formula, space group, system, functional, remark, result, experimental value
Ba2Cu3Sn5, Ibam, -, "r2SCAN, for the best-conducting or the mean polarisation", -, first plasmon energy E_p (best-conducting or mean polarisation) 11.70 eV, -
beta-germanium nitride, P63/m, -, GGA-PBEsol, -, magnetic moment per atom 0.0 Bohr magnetons per atom, -
K3AuTe, Cmcm, -, r²SCAN, -, crystallographic density D_x 3.68 g cm⁻³; energy above the convex hull of competing phases 46 meV atom⁻¹; crystal binding energy relative to isolated atoms 2.47 eV atom⁻¹, -
DyFe4Be, P6/mmm, (11-22) surface, r²SCAN, -, electron work function 3.9 eV, -
Ac2Cu, C2/m, -, r2SCAN+rVV10, -, elastic shear modulus 17 GPa; Young's modulus E 43 GPa, -
RbH2I3O9, P1, -, HSE06+D3, -, atomic volume 14 A^3/atom, "volume = 15.07 Å³/atom (293 K, diffraction)"
Sr2Ca6Ir, Fm-3m, -, "r2SCAN, with independent particles", -, "k_film(193 nm) 1.07; real part of the film's complex refractive index at 193 nm 0.88; layer thickness d (OD = 3, λ = 193 nm) 105 nm", -
BaMg2Pb2, P4/nmm, spin-orbit: if heavy, "the bands' velocities (r2SCAN, with PBEsol's spin-orbit correction)", -, "ħω_p (r2SCAN, incl. any SOC correction) 3.43 eV", -
Sc2ZrO5, Cmcm, -, r²SCAN, -, magnetic moment per atom 0.0 Bohr magnetons per atom, -
Cs6KPt, C2/c, -, r²SCAN, -, magnetic moment per atom 0.0 Bohr magnetons per atom, -
ScTi, Pbcm, -, r²SCAN, -, largest local moment 0.63 Bohr magnetons; magnetisation μ_0M 0.00 T; unsigned degree of spin polarisation at E_F 0.00 %; ferromagnetic stabilization energy relative to the lowest competing magnetic order -20 meV per magnetic atom, -
NbCoB2, Pnma, -, r²SCAN, -, elastic shear modulus 184 GPa; Young's modulus E 452 GPa, -
W3Al2Si4, C2, (20-1) face, r²SCAN, -, electron work function 4.5 eV, -
GaGeS3, P-31m, -, r2SCAN+rVV10, -, atomic volume 21 A^3/atom, -
Y2SbTe, R-3m, -, r²SCAN, -, magnetic moment per atom 0.0 Bohr magnetons per atom, -
CaSO3 (calcium sulfite), R-3, -, r²SCAN, -, elastic shear modulus 15 GPa; Young's modulus E 42 GPa, -
Li4Ni3Fe(PO4)4, Pm, -, Boltzmann equation in the hybrid HSE06, -, off-diagonal share of the lattice thermal conductivity at room temperature in an HSE06 BTE calculation 15.13 %; mean frequency-normalised phonon linewidth at room temperature from HSE06 Boltzmann transport 4.31 %, -
In7Te10, R32, -, HSE, -, atomic volume 38 A^3/atom, volume = 35.52 Å³/atom (diffraction)
Nb2AsS10, P21212, orbitals: As Nb S, r2SCAN+D4, -, calculated smallest direct bandgap minus fundamental bandgap of an isolated layer 0.04 eV; monolayer ionization potential 5.32 eV; vacuum-level shift from one side of a freestanding layer to the other 0.00 eV; calculated bulk-to-monolayer band-gap widening 0.29 eV; isolated-layer net areal moment density m/A 0 μB per nm², -
CaLa4Si3O13, P63, (0001) face, r²SCAN, -, surface formation energy 1.0 J/m^2, -
scheelite-type HfSiO4, I41/a, -, r²SCAN, -, elastic shear modulus 123 GPa; Young's modulus E 318 GPa, "HfSiO4 (I41/amd): Young's modulus = 297 GPa (powder, nanoindentation)"
NiTa2O6 (nickel tantalate), P42/mnm, temperature: 300, HSE, without scattering by spins, directionally averaged lattice thermal conductivity κ_L of the isotopically pure crystal at room temperature from the HSE06 phonon BTE 6.64 W/m·K, -
Ta12MoO33, C2, -, Slack's formula on r2SCAN's elastic constants, -, lattice thermal conductivity estimated with the Slack equation at room temperature 2.9 W/m·K, -
Zn2Si2SbAs3, C2, "temperature: 600, bands: hse06, carriers: holes, doping: 19", phonons at Γ and the response to a field (r2SCAN), -, static dielectric constant ε_s (AMSET input) 13.5; effective polar phonon frequency in energy units 32 meV, -
NaGe2N3, Cmc21, -, an optimally tuned hybrid with spin-orbit coupling, -, calculated electronic band gap 4.6 eV, -
AgIn3As2S2, P-4m2, -, HSE, -, calculated electronic band gap 0.7 eV, -
KAlTe2, I4/mcm, -, r2SCAN+rVV10, -, crystallographic density D_x 4.21 g cm⁻³; energy above the convex hull of competing phases -84 meV atom⁻¹; crystal binding energy relative to isolated atoms 3.37 eV atom⁻¹, -
SrAu2O4, I41/a, (101) face, r²SCAN, may be polar, surface formation energy 1.5 J/m^2, -
rock-salt yttrium monoselenide, -, (100) face, r²SCAN, -, surface formation energy 0.5 J/m^2, -
CsCl-type YCd, -, -, linear response in PBEsol, -, λ 0.41, -
Ca3ZnTe4, P-43m, -, r2SCAN+rVV10, -, crystallographic density D_x 3.67 g cm⁻³; energy above the convex hull of competing phases 305 meV atom⁻¹; crystal binding energy relative to isolated atoms 3.57 eV atom⁻¹, -
MnPd6Zn5, Cmmm, -, "r2SCAN, with independent particles", -, k_film(248 nm) 1.85; real part of the film's complex refractive index at 248 nm 1.75, -